According to GGA-PBEsol, YSc4In3N8 (Pm) (-2% biaxial strain in the (001) plane) has a longest distance from In to its first shell of neighbours of 2.359 Å and a strain normal to the (001) plane of 1.091 %.
At the PET-OMat-S+D3(BJ) (machine-learned potential) level, Zn2GeHfO6 (R3) shows a volume of 10.8 Å³/atom.
According to HSE03, TiSi2O6 (C2) has a theoretical smallest direct gap of 5.838 eV.
According to GGA-PBEsol, BaCa2Sn3O9 (P4/mmm, no. 123) has a hole mass (harmonic mean over directions) of 1.429 m_e.
At the GGA-PBE level, CsTlIBr (P4/mmm) shows a density of 4.566 g/cm³, a mean distance to the nearest neighbour of 3.574 Å, a lattice constant a of 5.261 Å, a lattice constant c of 7.148 Å and a mean distance from the I site to its first shell of neighbours of 3.574 Å.
At the SCAN level, Si3Ge2Sn (P3m1, no. 156) (+2% uniaxial strain parallel to [1-100]) shows a theoretical band gap of 0.00 eV.
According to PBE+D3(BJ), WNbS3Se (P3m1) (on the lattice of WVS3Se) has a density of states within about 0.2 eV of the Fermi level of 0.432 states/eV per atom.
According to r²SCAN, NbMnCoAl (F-43m, no. 216) (under biaxial strain of -1% in the (001) plane) has a lowest optical phonon at the zone centre (negative if imaginary) of 236.5 cm⁻¹.
At the HSE06@PBE level, CdH2O2 (P-3m1) shows a theoretical band gap of 3.30 eV. As measured, CdH2O2 (P-3m1) has a band gap of 4.45 eV (nanostructure, 40 nm, optical absorption).
At the LDA level, ordered Ga0.8Al0.2P (R3m, no. 160) (-2.25% (0001) biaxial strain, out-of-plane dimension fixed) shows a mean electron mass of 0.36 m_e.
At the GGA-PBE level, GaAlPSb (Pm) shows a mean distance from the P site to its 4 nearest neighbours of 2.421 Å.
At the r2SCAN+D3(BJ) level, TiMoS4 (P-6m2, no. 187) shows an energy of formation of -1.22 eV/atom.
At the r²SCAN level, ZnAl2 (P-3m1, no. 164) shows a density of states within about 0.2 eV of the Fermi level of 0.328 states/eV per atom and a mean Fermi velocity of 13.35 10⁵ m/s.
According to rSCAN, Ag2PbSnS4 (C2/m) (+1.6% uniaxial strain along [100]) has a theoretical band gap of 0.00 eV.
According to GGA-PBEsol, ScGaP2O8 (P-4, no. 81) has a volume of 17.2 Å³/atom.
At the r²SCAN level, beta-iron monoboride (Pnma, no. 62) (under biaxial strain of +2% in the (001) plane) shows a density of states within about 0.2 eV of the Fermi level of 0.572 states/eV per atom, a spin polarisation near the Fermi level of -44.67 % and a largest spin moment on one atom of 2.131 μB. As measured, unstrained FeB (Pnma) has an ordered moment of 1.1 μB (for Fe, 4 K, magnetisation).
At the PBE+rVV10L level, simple cubic germanium shows an elastic constant C44 of 10.67 GPa, a Poisson's ratio (Hill average) of 0.351, a longitudinal speed of sound in a polycrystal of 4.127 km/s, a transverse speed of sound in a polycrystal of 1.975 km/s and an elastic Debye temperature of 244.2 K. In the lab, Ge (Fd-3m) shows a Poisson's ratio of 0.28 and a longitudinal speed of sound of 5400 m/s. In the lab, Ge (cubic, Fd-3m) shows a transverse speed of sound of 3.207 km/s (0 K). In the lab, Ge (diamond structure, Fd-3m) shows a Debye temperature of 370 K (approximate value).
At the HSE06@PBE level, zirconium(IV) sulfide (I4_1/amd, no. 141) shows a theoretical smallest direct gap of 1.875 eV.
According to PBE+D3, Li2PbGa (P4/mmm, no. 123) (lattice fixed to that of Li2PbSn) (remark: doubtful: the k-mesh, or the interpolation on it, may be too coarse) has a density of states within about 0.2 eV of the Fermi level of 0.315 states/eV per atom and a mean Fermi velocity of 9.059 10⁵ m/s.
At the r²SCAN level, InAlO3 (C2/m, no. 12) (remark: doubtful: it includes the strain energy of another functional's geometry) shows an energy of formation of -2.48 eV/atom.
At the HSE03 level, ordered GaP0.2As0.8 (R3m, no. 160) shows a theoretical smallest direct gap of 1.405 eV. In the lab, GaP0.2As0.8 (alloy, F-43m) shows a band gap of 1.62 eV (300 K).
At the GGA-PBE level, Nb6CrAs4 (C2/m) shows a lattice constant a of 15.34 Å, a lattice constant b of 3.526 Å, a lattice constant c of 14.32 Å and a β of the conventional cell of 104.4 °.
According to GGA-PBEsol, a 2D sheet of GST-124 has a mean distance to the nearest neighbour of 2.959 Å, a height between the outermost atoms of 10.73 Å, a lattice constant a of 4.210 Å and a mean distance from the Sb site to its 6 nearest neighbours of 3.055 Å.
According to r²SCAN, ordered GaSb0.75P0.25 (P-43m, no. 215) has a theoretical smallest direct gap of 0.273 eV.